At the PET-OMat-S (machine-learned potential) level, Fe2CoPd3 (P2/m) shows a Voigt–Reuss–Hill shear modulus of 71.59 GPa, an isotropic Young's modulus in the Voigt–Reuss–Hill (VRH) scheme of 184.4 GPa, a ν_VRH of 0.288, a longitudinal sound speed in the polycrystalline material of 4.918 km s⁻¹, a polycrystalline transverse sound velocity of 2.685 km s⁻¹ and an elastic Debye temperature θD of 373.0 K.

According to GGA-PBEsol, Ba2 La1 O6 Ru1 (#148) (ε_[0001] = +3%, uniaxial) has a mean atomic volume of 15.5 Å³/atom. Experimentally, unstrained Ba2 La1 O6 Ru1 (P-1) has a volume of 15.59 Å³/atom (diffraction).

According to HSE06, a 2D sheet of Hf3 S8 Ti1 (isotropic in-plane strain of +1.5%) has a CBM depth below vacuum of 5.30 eV.

According to HSE06, Cd1 Cr1 Ga2 Rh4 (#123) has a calculated energy band gap of 0.00 eV.

At the GGA-PBEsol level, Al1 Sc5 Zn4 (#123) shows a lowest zone-centre optic mode frequency (negative when imaginary) of 75.28 cm⁻¹.

According to MVS, Al2 As3 Ga2 Sb1 (#156) has a hole effective mass (harmonic mean over directions) of 0.263 m_0.

At the r²SCAN level, La4 O12 Ti3 (#148) (+1.6% (0001) biaxial strain, out-of-plane dimension fixed) shows a mean distance to the closest neighbouring atom of 2.038 Å, a min. Ti–1NN distance of 1.881 Å and a distance from titanium to the furthest atom in its first coordination sphere of 2.130 Å.

At the LDA level, Co1 Rh2 Y2 (#71) (pressurized to 15 GPa) shows a total magnetic moment per atom of 0.14 μB per atom.

At the LDA level, Fe2 Nb1 S9 Sr3 (#164) shows a total magnetic moment per atom of 0.45 μB per atom.

According to r²SCAN, Mo3 Nb7 (#12) has a N(E) within ~0.2 eV of EF of 0.907 states/eV per atom.

According to MS-PBEl, Mg3La4Sn (R-3m) has a ΔHf of -0.32 eV/atom.

At the vdW-DF3-opt2 level, C5H4N2Se2 (#11) (-1% (010) biaxial strain) shows a mean atomic volume of 11.4 Å³/atom.

At the GGA-PBEsol level, As3 Ga2 In3 Sb2 (#119) shows a mean atomic volume of 28.4 Å³/atom.

At the HSE06 level, La1 O4 Ta1 (#36) shows a calculated direct gap Eg,dir of 5.096 eV.

At the rVV10 level, C4H6I2N2Zn (#63) (pressurized to 0.5 GPa) shows a calculated energy band gap of 3.58 eV.

At the GGA-PBEsol level, Co1 Rh2 (#8) (parallel spins) shows a mean atomic volume of 12.7 Å³/atom.

According to GGA-PBE, Co1 Ge2 Sm2 (#12) has a mean atomic volume of 21.0 Å³/atom.

According to DD-r²SCANH, Cs2NaCoC6N6 (Fm-3m) (+2.4% biaxial strain in the (001) plane) has a calculated energy band gap of 9.74 eV.

At the vdW-DF-C09 level, Bi2 C1 N2 O2 (#164) shows a mean atomic volume of 15.8 Å³/atom.

At the r²SCAN level, Au3 Ni1 Ti4 (#123) shows a density of 10.99 g/cm3, a mean distance to the closest neighbouring atom of 2.760 Å, a lattice parameter a of 2.892 Å, a lattice parameter c of 15.19 Å and an avg. NN distance at the Ni site (8 neighbors) of 2.597 Å.

According to GGA-PBEsol, Ag1 Au8 Sn2 (#12) has a mean atomic volume of 18.1 Å³/atom.

According to r²SCAN, ZrWNbC3 (P3m1) has a density of 9.763 g/cm3, a mean distance to the closest neighbouring atom of 2.235 Å, a lattice parameter a of 3.191 Å, a lattice parameter c of 7.794 Å and an avg. NN distance at the Zr site (6 neighbors) of 2.315 Å.

According to LDA, Fe3Si (Fm-3m) has a N(E) within ~0.2 eV of EF of 1.119 states/eV per atom, an average Fermi velocity of 1.616 10⁵ m/s, a spin polarization ratio near the Fermi energy of 39.45 % and a largest local magnetic moment (spin contribution) of 2.327 Bohr magnetons. Experiment gives it an ordered moment of 1.35 μB (DO3 ordered, for Fe, polarized neutron diffraction).

At the LDA level, Mn1 Ni1 (#123) (same cell size and shape as MnPd) shows a total magnetic moment per atom of 0.00 μB per atom.